DFT results

formula & symmetry & system & functional & average volume per atom [Å3/atom] & lab value \\
\hline
MoMnIr6 intermetallic & P-6m2 & - & r2SCAN+rVV10 & 14.1 & - \\
SrMn2Co2Al2Ge2 & I4mm & - & DFT-r2SCAN & 16.1 & - \\
RhSCl & P6_3mc & - & DFT-r2SCAN & 20.5 & - \\
CaIr2As2 & I4/mmm & - & DFT-r2SCAN & 19.0 & - \\
Li2SiO3 & C2/m & - & DFT-r2SCAN & 7.5 & Li2SiO3 (Cmc21): volume 9.83 Å³/atom (298 K, diffraction) \\
Ti3SiO8 & P2_1/c & - & DFT-HSE06 & 9.6 & - \\
Ta2MoSi2N6 & P6_3/mmc & - & DFT-r2SCAN & 10.6 & - \\
Cu2AsF & P2_1 & - & r2SCAN+rVV10 & 16.3 & - \\
Tm5ZrMnCo9Si2 & P63mc & - & DFT-r2SCAN & 15.2 & - \\
bismuth cadmium sulfide (Bi2CdS4) & C2/m & treated as non-magnetic & r2SCAN+rVV10 & 24.4 & - \\
NaRuO2F2 & I-42m & - & DFT-r2SCAN & 12.4 & - \\
magnesium titanium nitride (Mg6Ti8N9) & P-3m1 & - & DFT-r2SCAN & 12.1 & - \\
cobalt niobium silicide (Co2NbSi) & Cmc2_1 & - & DFT-r2SCAN & 12.6 & - \\
RuIrSn6 intermetallic & C2/m & - & DFT-r2SCAN & 21.9 & - \\
titanium tantalum oxide (TiTa2O7) & P2_1/c & - & r2SCAN+rVV10 & 11.4 & - \\
Ti5Si3 & P63/mcm & - & DFT-r2SCAN & 15.3 & volume 15.57 Å³/atom (diffraction) \\
SrMo2O5 & P2/m & - & DFT-r2SCAN & 11.8 & - \\
Bi2Sb2Te3 & R-3m & - & r2SCAN+rVV10 & 33.8 & - \\
sodium manganese cobalt hydride (Na2MnCoH6) & Fm-3m & - & DFT-r2SCAN & 9.0 & - \\
ScSiBi4 & P-1 & - & r2SCAN+rVV10 & 29.6 & - \\
Sr4Sn5W2O12 & P-1 & no spin & DFT-r2SCAN & 17.8 & - \\
zinc manganese oxide (Zn3Mn5O8) & I-43m & - & r2SCAN+U & 12.7 & - \\
BiCu4O3 & P-1 & - & r2SCAN+rVV10 & 13.1 & - \\
Ti15CrGa8 & P-6m2 & - & DFT-r2SCAN & 16.0 & - \\
SbSiTe4 & C2/m & - & r2SCAN+rVV10 & 33.1 & - \\
barium indium niobium nitride (BaInNb2N5) & Pna2_1 & - & DFT-r2SCAN & 17.6 & - \\
vanadium telluride (VTe3) & Cmcm & - & r2SCAN+rVV10 & 25.2 & - \\
lithium tantalum oxide (LiTa12O12) & P4/mmm & - & DFT-r2SCAN & 12.1 & - \\
SrFe2O3(OH)2·9H2O & P-1 & - & r2SCAN+rVV10 & 8.5 & - \\
vanadium cobalt beryllium boride (V2CoBeB6) & Amm2 & - & DFT-r2SCAN & 7.7 & - \\
SbAsTe2Se & Pnma & - & r2SCAN+rVV10 & 30.0 & - \\
CoGaAl2 intermetallic & Cm & - & DFT-r2SCAN & 14.3 & - \\